Compound & Symmetry & Case & lab value & Method & Remark & Result \\
\hline
Li4Ge4AsP3 & R3m & - & - & r²SCAN & doubtful: the cell and its end members may not have kept one structure & ΔH_mix relative to LiGeP (R3m) and LiGeAs (R3m) 3.082 meV/atom \\
TiCoPtCu & F-43m, #216 & - & - & r²SCAN & - & lattice parameter a 5.932 Å; density 11.63 g/cm3; average distance from each atom to its closest neighbor 2.569 Å \\
Ni3Zn3Si & R-3m, #166 & - & - & HISS & without LO-TO splitting & highest optical phonon frequency at Γ 313 cm^-1 \\
W2VSi6 & C222, #21 & - & - & r²SCAN & - & mean atomic volume 13.1 Å^3/atom \\
ordered Ba0.5Sr0.5SnN2 & I-4, #82 & [110] axis strained uniaxially by +0.5% & - & DSH+SOC & - & computed lowest direct bandgap 2.684 eV \\
ordered Mg0.5Hg0.5S & P3m1, #156 & - & - & r²SCAN & - & average electron effective mass 0.15 mₑ \\
Ca3AsF3 & P21/m & - & - & LDA & - & average electron effective mass 0.37 mₑ \\
ordered In0.75Al0.25Sb0.5As0.5 & Pmm2, #25 & - & - & HSE06 & - & computed energy band gap 0.46 eV \\
Zn5Al2S8 & I-4m2, #119 & - & - & HISS & - & computed lowest direct bandgap 4.134 eV \\
ordered Cd0.2Zn0.8Se0.4Te0.6 & R3m, #160 & - & - & Stillinger-Weber (force field) & - & elastic constant C44 21.70 GPa; νH 0.321; longitudinal sound velocity vl (polycrystalline) 4.072 km/s; transverse elastic wave velocity in the polycrystal 2.089 km/s; Debye temperature ΘD from the average sound velocity 232.4 K \\
NaCaP & P4/nmm, #129 & - & - & PET-MAD-S 1.6 (machine-learned potential) & - & enthalpy of formation -0.96 eV atom⁻¹ \\
CdAl2GeN4 & I-42m & - & - & HSE06 & doubtful & hole conductivity effective mass (directional harmonic mean) 2.101 mₑ \\
FeNi3B2 & Fmm2 & - & - & r²SCAN & not the ground state & computed energy band gap 0.00 eV \\
Cu2ZrSeS2 & Cm & - & - & r²SCAN & - & enthalpy of formation -1.00 eV atom⁻¹ \\
Lu2RuNi3 & R-3m & -1.2% biaxial strain in the (10-10) plane & - & TM & - & D(E) averaged from about 0.2 eV below to about 0.2 eV above EF 0.952 states/eV per atom \\
Hf2V3Pt & R-3m, #166 & [0001] axis strained uniaxially by -1.5% & - & HSEsol+SOC & - & mean atomic volume 15.7 Å^3/atom \\
CuGeF6 & P-1 & -1.5% biaxial strain in the (001) plane & - & SevenNet-0 (machine-learned potential) & - & mean atomic volume 12.4 Å^3/atom \\
pyrite iron disulfide & - & at 5 gigapascals & FeS2 (pyrite, cubic, Pa-3) at ambient pressure: highest zone-centre phonon 430 cm⁻¹ (single crystal, 300 K, micro-Raman) & PBEsol & without LO-TO splitting & highest optical phonon frequency at Γ 460 cm^-1 \\
Lu3AlC2F4 & Cm, #8 & using the Lu3ScC2F4 cell parameters & - & r²SCAN & - & computed energy band gap 1.60 eV \\
ordered Ta0.75Nb0.25CoGe & P-43m, #215 & - & - & PBEsol & - & transverse elastic wave velocity in the polycrystal 3.193 km/s; Debye temperature ΘD from the average sound velocity 429.5 K \\
SrGaAs & P3m1, #156 & - & - & BEEF-vdW & - & Voigt–Reuss–Hill shear modulus 20.25 GPa; VRH Young's modulus 51.04 GPa; elastic constant C11 65.10 GPa; elastic constant C12 21.57 GPa; elastic constant C13 25.10 GPa \\
TaRu5Si4 & P4/mmm, #123 & - & - & r2SCAN+rVV10 & - & computed energy band gap 0.00 eV \\
TaVNbRu & P4mm, #99 & - & - & HSE06 & - & D(E) averaged from about 0.2 eV below to about 0.2 eV above EF 0.416 states/eV per atom; avg. Fermi velocity vF 5.548 10⁵ m/s; Voigt–Reuss–Hill shear modulus 89.01 GPa; VRH Young's modulus 236.9 GPa; elastic constant C11 374.6 GPa; elastic constant C12 186.8 GPa \\
MgGeBi2 & I-42d & - & - & LDA & doubtful: it includes the strain energy of another functional's geometry & enthalpy of formation 0.09 eV atom⁻¹ \\
TaRuPtCu & Pmmm, #47 & - & - & r²SCAN & - & lattice parameter a 3.582 Å; b-axis lattice constant 3.863 Å; length of lattice vector c 4.152 Å; density 15.62 g/cm3; average distance from each atom to its closest neighbor 2.634 Å \\
Be2ZnHgS4 & P-42m & +1% biaxial strain in the (001) plane & - & PBEsol & - & computed lowest direct bandgap 1.895 eV \\
Ti2Ni3 & C2/m, #12 & using the Ti2Pt3 cell parameters & - & SevenNet-l3i5 (machine-learned potential) & - & wavenumber of the lowest-lying optical phonon at the Brillouin zone centre (negative if imaginary) -42.92 cm^-1 \\
ordered Cs0.5Rb0.5SbS0.5Te1.5 & P1, #1 & - & - & AM05 & - & ΔH_mix relative to Rb2Sb2STe3 (P1) and Cs2Sb2STe3 (P1) -0.864 meV/atom \\
magnesium germanium nitride & R-3m, #166 & - & - & TASK & - & average electron effective mass 0.44 mₑ \\
Zr5RuAl4 & P4/mmm, #123 & - & - & r²SCAN & - & mean atomic volume 19.0 Å^3/atom \\
TaNbCo2Si2 & P-4m2 & +0.75% biaxial strain in the (001) plane & - & MACE-MPA-0 (machine-learned potential) & - & mean atomic volume 15.3 Å^3/atom \\
MoVTe4 & P-6m2, #187 & - & - & HSE06 & - & computed energy band gap 0.47 eV \\